Within PET-OMat-S (machine-learned potential), Sr4CuAu (P4/mmm) is found to have a C<sub>11</sub> of 29.46 GPa, a C<sub>12</sub> of 28.19 GPa, a C<sub>13</sub> of 10.18 GPa, a C<sub>33</sub> of 47.33 GPa and a C<sub>44</sub> of -3.98 GPa.
Within r2SCAN, MgZnO<sub>2</sub> (No. 129) (-1% isotropic strain within the (001) plane) is found to have a theoretical smallest direct gap of 3.795 eV. Measurements on MgZnO2 (alloy, P63mc) find a band gap of 4.5 eV (film).
CaPtAs (No. 187) (same cell size and shape as LaPtAs) was studied in PBEsol, where its electronic DOS in a window of about ±0.2 eV centered on the Fermi energy equals 0.460 states/eV per atom, its ⟨v<sub>F</sub>⟩ equals 6.052 10⁵ m/s, its free-carrier plasma energy averaged over all directions equals 4.813 eV, its bare in-plane plasma frequency ω<sub>p</sub>,ab equals 5.298 eV, its ħω_p,c equals 3.654 eV and its orientation-averaged ρλ product equals 14.42 10⁻¹⁶ Ω m².
Within HISS, Ge3N2 (R-3m) is found to have a theoretical band gap of 0.0 eV.
W2Mo2S7Se (P3m1) (-0.75% biaxial strain in the (0001) plane) was studied in rVV10, where its volume equals 19 Å^3/atom.
TaNb2Mn3 (P4/mmm) was studied in r2SCAN, where its volume equals 14 Å^3/atom.
OsRuFe2P8 (C2/m) (-1% uniaxial strain along [001]) was studied in HSE06, where its maximum distance from Fe to its first-shell neighbors equals 2.248 Å and its average transverse strain equals 0.169 %.
Within r2SCAN, In<sub>3</sub>AlAs<sub>2</sub>Sb<sub>2</sub> (No. 25) (uniaxial [010] strain of +2%) is found to have a volume of 30 Å^3/atom.
Within PBEsol, YSi<sub>2</sub>TaO<sub>8</sub> (No. 82) (remark: without LO-TO splitting) is found to have a top zone-centre optical mode of 861 cm-1.
In3GaP3As (Pm) (-2.25% biaxial strain in the (001) plane) was studied in HSE06, where its volume equals 24 Å^3/atom.
Within r2SCAN, HgZn<sub>2</sub>Sn<sub>2</sub>Te<sub>5</sub> (No. 44) is found to have a formation energy per atom of -0.2 eV atom⁻¹.
Sr<sub>6</sub>SnS<sub>8</sub> (No. 225) (same cell size and shape as Ca<sub>6</sub>SnS<sub>8</sub>) was studied in PBEsol (remark: doubtful), where its mean clamped-ion dielectric constant equals 5.429 and its mean long-wavelength refractive index equals 2.330.
Within r2SCAN, In2Al2AsSb3 (Pmm2) is found to have a lowest q = 0 optical phonon frequency ν<sub>opt</sub> (minus sign if imaginary) of 43.63 cm-1, an average lattice thermal conductivity at 300 K of 14.08 W/mK and a lattice thermal conductivity (κ<sub>xx</sub> + κ<sub>yy</sub> + κ<sub>zz</sub>)/3 at 300 K with one isotope per element of 14.19 W/mK.
Within PBEsol, Zr<sub>4</sub>N<sub>3</sub> (No. 139) is found to have a bulk elastic modulus of 221 GPa.
CaLiYIn (No. 216) (same cell size and shape as CaLiScIn) was studied in HSE06, where its electronic DOS in a window of about ±0.2 eV centered on the Fermi energy equals 0.487 states/eV per atom and its ⟨v<sub>F</sub>⟩ equals 4.532 10⁵ m/s.
Within optB88-vdW, Pb<sub>4</sub>SSe<sub>2</sub>Te (No. 12) is found to have a volume of 31 Å^3/atom.
B2 RuAl (No. 221) (uniaxial [001] strain of -3.6%) was studied in r2SCAN, where its room-temperature resistivity equals 6 micro-ohm cm. In the lab, unstrained RuAl (Pm-3m) shows a resistivity of 14.3 μΩ cm (polycrystal, 300 K, van der Pauw).
Within rVV10, Ag<sub>2</sub>RuBr<sub>6</sub> (No. 148) is found to have a lowest q = 0 optical phonon frequency ν<sub>opt</sub> (minus sign if imaginary) of 29.97 cm-1.
Within r2SCAN, Cs2SeI4 (I4/mmm) (+2.4% biaxial strain in the (001) plane, other dimensions held) is found to have a mean nearest-neighbor separation of 3.174 Å, a shortest Se nearest-neighbour distance of 2.838 Å and a maximum distance from Se to its first-shell neighbors of 2.838 Å.
Within PBEsol, SrPtAl (No. 189) (same cell size and shape as CaPtAl) is found to have a 300 K lattice-scattering resistivity in the basal plane of 44.09 micro-ohm cm, a phonon-limited resistivity along the c axis at 300 K of 50.07 micro-ohm cm, a λ<sub>e</sub>-ph of 0.492 and a mean free path l<sub>e</sub> of conduction electrons at 300 K of 6.001 nm.
Within r2SCAN0, GaAl<sub>2</sub>NP<sub>2</sub> (No. 44) (P = 4.5 GPa) is found to have a theoretical band gap of 2.2 eV.
Within r2SCAN, Hf2TiGeC4 (P3m1) is found to have a theoretical density of 7.644 g/cc, a mean nearest-neighbor separation of 2.060 Å, a unit-cell parameter a of 3.456 Å, a cell length c of 11.04 Å and a mean distance d<sub>avg</sub> of the 4 nearest atoms from the Ge site of 2.077 Å.
Within mTASK, SrLa<sub>2</sub>O<sub>4</sub> (No. 12) is found to have an average electron effective mass of 1.72 m₀.
AlAg2 (I4/mmm) was studied in HSE06, where its theoretical band gap equals 0.0 eV.